Computed values

Within r2SCAN, trigonal Al$_{2}$GeO$_{6}$Zr (space group P$\bar{3}$m1) is found to have a ρ$_{calc}$ of 4.599 g/cm³, an average nearest-neighbor distance of 1.909 Å, an a-axis length of 3.379 Å, a lattice parameter c of 11.46 Å and an average Ge-site bond length (6 nearest neighbors) of 2.321 Å. Within PBEsol, cubic palladium monosilicide (PdSi) (space group P2$_{1}$3) is found to have a ρ$_{calc}$ of 7.978 g/cm³, an average nearest-neighbor distance of 2.556 Å, an a-axis length of 4.820 Å and an average Si-site bond length (13 nearest neighbors) of 2.764 Å. In experiments on PdSi (Pnma), the density is 7.69 g/cm³. Ba3SrZnCd (space group Amm2) was studied in r2SCAN, where its ρ$_{calc}$ equals 4.275 g/cm³, its average nearest-neighbor distance equals 3.506 Å, its a-axis length equals 5.911 Å, its b lattice parameter equals 5.891 Å, its lattice parameter c equals 15.11 Å and its mean bond length at the Ba site for 9-fold coordination equals 3.867 Å. monoclinic C$_{4}$Ti$_{3}$Zr$_{3}$ (space group C2) was studied in r2SCAN, where its ρ$_{calc}$ equals 5.608 g/cm³, its average nearest-neighbor distance equals 2.184 Å, its a-axis length equals 9.504 Å, its b lattice parameter equals 5.581 Å, its lattice parameter c equals 6.102 Å and its angle β between the conventional lattice vectors a and c equals 121.6 °. Within r2SCAN, BaAuCuZn (space group R3m) is found to have a ρ$_{calc}$ of 7.992 g/cm³, an average nearest-neighbor distance of 2.748 Å, an a-axis length of 4.451 Å, a lattice parameter c of 16.83 Å and an average Au-site bond length (6 nearest neighbors) of 2.667 Å. Within r2SCAN, orthorhombic Cd$_{2}$Mg$_{2}$S$_{3}$Se (space group Pmm2) is found to have a ρ$_{calc}$ of 3.751 g/cm³, an average nearest-neighbor distance of 2.495 Å, an a-axis length of 4.133 Å, a b lattice parameter of 4.143 Å, a lattice parameter c of 11.60 Å and an average Mg-site bond length (4 nearest neighbors) of 2.485 Å. Within PBEsol, orthorhombic Gd$_{2}$MnNi$_{2}$ (space group Immm) is found to have a ρ$_{calc}$ of 9.125 g/cm³, an average nearest-neighbor distance of 2.597 Å, an a-axis length of 4.086 Å, a b lattice parameter of 5.148 Å, a lattice parameter c of 8.423 Å and an average Ni-site bond length (10 nearest neighbors) of 2.743 Å. hexagonal tantalum mononitride (TaN) (space group P6$_{3}$/mmc) was studied in r2SCAN, where its ρ$_{calc}$ equals 15.06 g/cm³, its average nearest-neighbor distance equals 2.231 Å, its a-axis length equals 2.904 Å, its lattice parameter c equals 5.885 Å and its mean bond length at the Ta site for 6-fold coordination equals 2.231 Å. In the lab, it shows a = 3.048, c = 4.918 Å (diffraction). In the lab, TaN (phase not stated) shows a density of 13.8 g/cm³. Li2CaCl2Br2 (space group Cmmm) was studied in r2SCAN, where its ρ$_{calc}$ equals 2.810 g/cm³, its average nearest-neighbor distance equals 2.739 Å, its a-axis length equals 7.627 Å, its b lattice parameter equals 11.14 Å, its lattice parameter c equals 3.961 Å and its average Ca-site bond length (6 nearest neighbors) equals 2.786 Å. Within r2SCAN, monoclinic Ge$_{3}$Sn$_{2}$ (space group C2/m) is found to have a ρ$_{calc}$ of 5.504 g/cm³, an average nearest-neighbor distance of 2.544 Å, an a-axis length of 22.06 Å, a b lattice parameter of 4.272 Å, a lattice parameter c of 6.057 Å and an angle β between the conventional lattice vectors a and c of 105.7 °. reidite-type hafnium orthosilicate was studied in r2SCAN, where its ρ$_{calc}$ equals 7.712 g/cm³, its average nearest-neighbor distance equals 1.730 Å, its a-axis length equals 4.720 Å and its average Hf-site bond length (8 nearest neighbors) equals 2.194 Å. Measurements on it find a density of 7.76 g/cm³ (scheelite type) and a = 4.719, c = 10.433 Å (scheelite type). tetragonal ruthenium aluminide (RuAl) (space group P4mm) was studied in r2SCAN, where its ρ$_{calc}$ equals 7.885 g/cm³, its average nearest-neighbor distance equals 2.540 Å, its a-axis length equals 3.020 Å, its lattice parameter c equals 11.82 Å and its average Ru-site bond length (12 nearest neighbors) equals 2.733 Å. As measured, RuAl (CsCl type (B2), Pm-3m) has a density of 7.87 g/cm³ (theoretical density). Within r2SCAN, trigonal COTa$_{2}$ (space group P3m1) is found to have a ρ$_{calc}$ of 11.91 g/cm³, an average nearest-neighbor distance of 2.011 Å, an a-axis length of 3.217 Å, a lattice parameter c of 6.067 Å and an average O-site bond length (4 nearest neighbors) of 2.196 Å. Within r2SCAN, LaZrPO6 (space group P312) is found to have a ρ$_{calc}$ of 5.161 g/cm³, an average nearest-neighbor distance of 1.848 Å, an a-axis length of 5.121 Å, a lattice parameter c of 5.059 Å and an average P-site bond length (6 nearest neighbors) of 1.727 Å. Fe6Co3Ni (space group Amm2) was studied in PBEsol, where its ρ$_{calc}$ equals 8.659 g/cm³, its average nearest-neighbor distance equals 2.406 Å, its a-axis length equals 2.820 Å, its b lattice parameter equals 3.955 Å, its lattice parameter c equals 19.62 Å and its mean bond length at the Co site for 8-fold coordination equals 2.419 Å. Within PBEsol, orthorhombic niobium phosphide (NbP) (space group Pnma) is found to have a ρ$_{calc}$ of 6.481 g/cm³, an average nearest-neighbor distance of 2.482 Å, an a-axis length of 5.966 Å, a b lattice parameter of 3.299 Å, a lattice parameter c of 6.451 Å and an average Nb-site bond length (6 nearest neighbors) of 2.563 Å. Experimentally, NbP (tetragonal, I41md) has a density of 6.5 g/cm³ (298 K). tetragonal AgMgZn (space group I4mm) was studied in r2SCAN, where its ρ$_{calc}$ equals 6.516 g/cm³, its average nearest-neighbor distance equals 2.768 Å, its a-axis length equals 3.336 Å, its lattice parameter c equals 9.045 Å and its average Ag-site bond length (14 nearest neighbors) equals 2.980 Å. Within r2SCAN, OsSi4As4 (space group P1) is found to have a ρ$_{calc}$ of 5.888 g/cm³, an average nearest-neighbor distance of 2.343 Å, an a-axis length of 5.152 Å, a b lattice parameter of 5.869 Å, a lattice parameter c of 6.417 Å and an average As-site bond length (4 nearest neighbors) of 2.431 Å. Within r2SCAN, orthorhombic N$_{4}$Ti$_{5}$Zr$_{3}$ (space group Imm2) is found to have a ρ$_{calc}$ of 5.737 g/cm³, an average nearest-neighbor distance of 2.120 Å, an a-axis length of 6.266 Å, a b lattice parameter of 7.005 Å, a lattice parameter c of 7.506 Å and a mean bond length at the Zr site for 3-fold coordination of 2.234 Å. Within r2SCAN, tetragonal sodium zirconium chloride (Na$_{2}$ZrCl$_{6}$) (space group I4/m) is found to have a ρ$_{calc}$ of 2.344 g/cm³, an average nearest-neighbor distance of 2.545 Å, an a-axis length of 7.550 Å, a lattice parameter c of 8.699 Å and a mean bond length at the Na site for 8-fold coordination of 3.298 Å. Measurements on Na2ZrCl6 (P-3m1) find a density of 2.43 g/cm³ (298 K). rhombohedral Al$_{2}$Ga$_{2}$InN$_{5}$ (space group R3m) was studied in r2SCAN, where its ρ$_{calc}$ equals 5.329 g/cm³, its average nearest-neighbor distance equals 1.930 Å, its a-axis length equals 3.207 Å, its lattice parameter c equals 39.70 Å and its average N-site bond length (4 nearest neighbors) equals 1.974 Å. Within r2SCAN, rhombohedral Al$_{3}$Ga$_{4}$InN$_{8}$ (space group R3m) is found to have a ρ$_{calc}$ of 5.292 g/cm³, an average nearest-neighbor distance of 1.926 Å, an a-axis length of 3.186 Å, a lattice parameter c of 62.84 Å and an average N-site bond length (4 nearest neighbors) of 1.957 Å. cubic CuMgRuSn (space group F$\bar{4}$3m) was studied in r2SCAN, where its ρ$_{calc}$ equals 8.188 g/cm³, its average nearest-neighbor distance equals 2.726 Å, its a-axis length equals 6.296 Å and its average Ru-site bond length (8 nearest neighbors) equals 2.726 Å. tetragonal Cu$_{5}$SeZn (space group P4/mmm) was studied in r2SCAN, where its ρ$_{calc}$ equals 8.041 g/cm³, its average nearest-neighbor distance equals 2.550 Å, its a-axis length equals 3.662 Å, its lattice parameter c equals 7.115 Å and its avg. 1NN shell distance (Cu site) equals 2.569 Å.